| crystal | symmetry | system | functional | remark | result | experiment |
|---|---|---|---|---|---|---|
| CuTi7(CO3)16 | P-1, triclinic | - | r2SCAN meta-GGA | - | volume 11.5 Å3/atom | - |
| Ti3Tc2Ag | P4/mmm | - | r²SCAN+rVV10 | - | formation energy from the elements -0.40 eV/atom | - |
| magnesium indium telluride (MgIn2Te4) | I-4, tetragonal | - | r2SCAN meta-GGA | - | volume 36.2 Å3/atom | - |
| BaLa2ZnO5 | I4/mcm, tetragonal | - | G0W0 from r²SCAN | - | calculated G0W0 band gap 5.36 eV | optical gap = 4.7 eV (roughly, from a Tauc plot for an indirect gap, at an unstated temperature, by diffuse reflectance, on a powder) |
| Cu2MgO4(1 0 3) | I41/amd, tetragonal | - | r²SCAN+U | - | surface energy 1.09 J m⁻² | - |
| NaBiO2 | C2/c | - | r2SCAN meta-GGA | - | minimum swap energy ΔE_swap over pairs of unlike atoms 0.83 eV | - |
| BaSm2CoO5 | Immm, orthorhombic | - | r²SCAN+U | - | formation energy from the elements -3.08 eV/atom | - |
| lithiotantite (LiTa3O8) | - | Rh_Ta center | the study of a defect (r²SCAN, against HSE06's band edges) | - | defect formation enthalpy at mid-gap EF under the growth conditions most favourable to the defect 1.40 eV | - |
| Ti12SnSb3(1 1 1) | Pmmm, orthorhombic | - | r2SCAN meta-GGA | - | workfunction 3.73 eV | - |
| ZrPd2Cu(1 1 1) | I4/mmm, tetragonal | - | r2SCAN meta-GGA | - | workfunction 3.94 eV | - |
| Mn13Si2 | P-1, triclinic | - | r2SCAN meta-GGA | the magnetic order is undecided | highest magnetic moment on any atom 3.51 Bohr magnetons; net magnetization 0.00 T; magnitude of the spin polarization at the Fermi level 0.00 % | - |
| Ti6Ga2N | P4/mmm | - | r2SCAN meta-GGA | - | volume 14.8 Å3/atom | - |
| zinc sulphide (ZnS) | P63mc, hexagonal | (11-21)-oriented surface | r2SCAN meta-GGA | - | surface energy 0.60 J m⁻² | - |
| La2SnTe(1 0 0) | I41/amd, tetragonal | - | r2SCAN meta-GGA | - | workfunction 3.53 eV | - |
| tetragonal barium peroxide | - | start: r²SCAN, carriers: holes | G0W0 from r²SCAN | - | minimum directional hole effective mass (G₀W₀) 1.38 m0; G₀W₀ quasiparticle hole mass in the direction of largest mass 5.81 m0; assured valence-band density of states effective mass in the G0W0 approximation 3.42 m0; Nv*K* (holes, G_0W_0) 1.6; assured hole Fermi-surface complexity factor Nv*K* at the G₀W₀ level 1.6 | - |
| HgAs2O6 | P-31m, trigonal | - | r²SCAN+rVV10, averaged at 300 K | - | ⟨mh*⟩ 1.03 m0 | - |